- HfSi3O8 (P3): DFT-PBEsol crystal density 2.919 g/cm³, ⟨dNN⟩ 1.644 angstrom, lattice constant a 5.305 angstrom, c 9.119 angstrom, average nearest-neighbor distance at the 4-coordinate Hf site 1.926 angstrom
- Pb2YTaF12 (C222): PBE0@PBE calculated Eg^dir 7.020 eV
- ordered WS₀.₇₅Se₁.₂₅ (P3m1, trigonal), +1% biaxial strain in the (0001) plane: r2SCAN+D3(BJ) orientationally averaged effective hole mass (harmonic average) 0.734 mₑ, strain energy 3.069 meV per atom, mean biaxial stress (tension positive) 2.568 GPa
- Pt4GeSi3 (Pm): DFT-PBE E_form -0.6 eV/atom
- Ge₄S₂SeTe (Pm, monoclinic): rev-vdW-DF2 V/N 24 Å³ per atom
- Ba₂MnAlF₉ (P2₁, monoclinic): DFT-r2SCAN net magnetic moment μ 0.4 μB per atom
- ordered GeS₀.₅Se₀.₅ (R3̄m, rhombohedral): PET-OMat-S (machine-learned potential) (remark: without LO-TO splitting) highest optical phonon frequency at Γ 178 cm-1
- ordered In₀.₅Al₀.₅N (Pmn2₁, orthorhombic): SevenNet-l3i5+D3(BJ) (machine-learned potential) V/N 13 Å³ per atom
- LaSO (Cmce, orthorhombic), +1.5% uniaxial strain along [100]: DFT-r2SCAN electron band mass 0.68 mₑ
- Mo2SSeTe2 (P3m1), +2% biaxial strain in the (0001) plane, other dimensions held: DFT (LDA) (remark: doubtful: the gap is so narrow that the bands may be crossed or inverted) calculated Eg^dir 0.239 eV
- Mo₃NbS₈ (Pmm2, orthorhombic): vdW-DF-C09 V/N 18 Å³ per atom
- BaAgAs (P6₃/mmc, hexagonal): MACE-MPA-0 (machine-learned potential) V/N 28 Å³ per atom; vs experiment: volume 27.32 Å³/atom (diffraction)
- ordered Sn₀.₅Si₀.₅O₂ (C2, monoclinic), -2% uniaxial strain along [100]: DFT-PBE V/N 18 Å³ per atom
- Mg₂PtLi (P6₃/mmc, hexagonal): DFT-PBEsol electronic density of states near the Fermi level (within about 0.2 eV) 0.396 states/eV per atom
- Mg3Cd4HgSe8 (Pm), +2% biaxial strain in the (010) plane: TPSS orientationally averaged effective hole mass (harmonic average) 0.311 mₑ
- ordered La₂S₁.₅Te₁.₅ (R3m, rhombohedral): PBE+D3(BJ) V/N 32 Å³ per atom
- Pb4SnSe5 (I4/mmm), +2% biaxial strain in the (001) plane, other dimensions held: RPBE strain energy 8.308 meV per atom, mean biaxial stress (tension positive) 1.973 GPa
- NbWS₄ (Cmmm, orthorhombic): DFT-PBEsol crystal density 5.951 g/cm³, ⟨dNN⟩ 2.379 angstrom, lattice constant a 8.338 angstrom, unit-cell parameter b 8.410 angstrom, c 3.223 angstrom, average nearest-neighbor distance at the 3-coordinate S site 2.401 angstrom
- ordered Al₀.₅Ga₀.₅ (P4/mmm, tetragonal), at 6 GPa: rVV10 softest optical mode frequency at q = 0 (negative if unstable) 149.5 cm-1
- Fe₃Co₂O₅ (R3̄m, rhombohedral), -1% uniaxial strain along [0001]: DFT-PBEsol (remark: doubtful) net magnetic moment μ 1.8 μB per atom
- HfSnO₄ (P4̄m2, tetragonal): DFT-PBE (remark: doubtful: the cell is unstable against strain in DFT) single-crystal elastic constant C11 289.0 GPa, single-crystal elastic constant C12 232.9 GPa, single-crystal elastic constant C13 63.70 GPa, single-crystal elastic constant C33 221.4 GPa, single-crystal elastic constant C44 -179.8 GPa
- PbSc2B2Se7 (R32): vdW-DF-cx (remark: doubtful) orientationally averaged effective hole mass (harmonic average) 1.272 mₑ
- Cu2O3 (Pn-3m): DFT (LDA) V/N 10 Å³ per atom
- PbZnSe₂ (R3̄m, rhombohedral), -1.2% biaxial strain in the (0001) plane: DFT-PBEsol V/N 23 Å³ per atom
- GeSc₂TiO₆ (R3, rhombohedral): DFT (LDA) (remark: doubtful) orientationally averaged effective hole mass (harmonic average) 5.686 mₑ
- TaSTe (F-43m), on the lattice of ReSTe: PET-OMat-S (machine-learned potential) bulk elastic modulus 81 GPa
- TiSnS2Se2 (C2/m), +2% uniaxial strain along [010]: PBE+D3(BJ) distance from sulfur to the furthest atom in its first coordination sphere 2.620 angstrom, average lateral strain -0.707 %
- Au₃Zn (Pm3̄m, cubic): PET-OMAD-S (machine-learned potential) E_form -0.1 eV/atom
- δ-titanium nitride, -2% uniaxial strain along [001]: DFT-PBE softest optical mode frequency at q = 0 (negative if unstable) 496.5 cm-1
- IrRhCo₂ (R3̄m, rhombohedral): DFT-PBE electronic density of states near the Fermi level (within about 0.2 eV) 1.501 states/eV per atom, average band velocity magnitude at EF 3.371 10⁵ m/s, spin polarization ratio near the Fermi energy -18.34 %, largest single-site spin moment (m_max) 1.686 μ_B, direction-averaged ωp 7.089 eV, ab-plane unscreened plasma frequency 7.388 eV
- Ca₃Hf₃Al₂C₂ (P4̄m2, tetragonal): DFT-r2SCAN (remark: doubtful: it includes the strain energy of another functional's geometry) E_form -0.2 eV/atom
- Al₂B₂N₃P (P6̄m2, hexagonal): rev-vdW-DF2 (remark: doubtful: so small a gap may close between the k-points) calculated band-gap energy 0.0 eV